First-principles data

Within an estimate of Ce³⁺'s light (r2SCAN+U ΔSCF and a learned potential's force constants, scaled to measurement), Br₃GdI₃Na₃ (Cm) is found to have an estimated energy of Ce³⁺'s 5d-4f emission of 3.15 eV. Ca₄F₅N (P2/m) was studied in an estimate of Ce³⁺'s light (PBEsol ΔSCF and a learned potential's force constants, scaled to measurement), where its estimated energy of Ce³⁺'s 5d-4f emission equals 2.50 eV.